First-principles data

Task: estimate the HSE result for CaMgSiCO6 (R3).
Answer: calculated electronic band gap 6.1 eV

Q: What does r2SCAN+rVV10 give for a (100) slab of PdNiSi2 (palladium nickel silicide) (Pmn21, No. 31) (6.8 Å thick film)?
A: The calculated electronic band gap is 0.0 eV.

As measured, GaN (P63mc) has a band gap of 3.4 eV (wurtzite, optical).
Task: estimate the PBE0@PBE result for gallium nitride.
Answer: calculated electronic band gap 3.9 eV

Task: estimate the HSE06@PBE result for a (100)-oriented ordered Ga0.5Al0.5As surface (Pmn21, No. 31) (10.1 Å thick film).
Answer: calculated electronic band gap 1.4 eV

Q: What does PBE+D3 give for ordered Mg0.125Cd0.125Zn0.75O (Cm, No. 8)?
A: The calculated electronic band gap is 0.8 eV.

Experimentally, bulk SiC (hexagonal, P63mc) has a band gap of 2.99 eV (indirect).
Q: What does HSE06@PBE give for a two-dimensional (2D) nanosheet of silicon carbide (P-6m2, No. 187) (layer count 3)?
A: The calculated electronic band gap is 2.8 eV.

Q: What does GGA-PBEsol give for a (11-20)-oriented BrHg2P surface (R3m, No. 160) (8.6 Å thick film)?
A: The calculated electronic band gap is 1.2 eV.

Task: estimate the PBE0@PBE result for a two-dimensional (2D) nanosheet of HSi3 (fluorine replacing the outermost hydrogen).
Answer: calculated electronic band gap 2.1 eV

Task: estimate the HSE06@PBE result for Cs3HF2 (Immm).
Answer: calculated electronic band gap 4.4 eV

Task: estimate the GGA-PBEsol result for intermetallic Th8CdCu3 (P422, No. 89).
Answer: calculated electronic band gap 0.0 eV

Q: What does GGA-PBE give for a (100)-oriented ordered Sn0.25Si0.25Ge0.5 surface (C2/m, No. 12) (film thickness: 6.8 Å, termination: H)?
A: The calculated electronic band gap is 0.2 eV.

In experiments on bulk AlN (P63mc), the band gap is 6.0 eV (direct).
Task: estimate the GGA-PBEsol result for a (10-10)-oriented aluminum nitride surface (8.1 Å thick film).
Answer: calculated electronic band gap 2.6 eV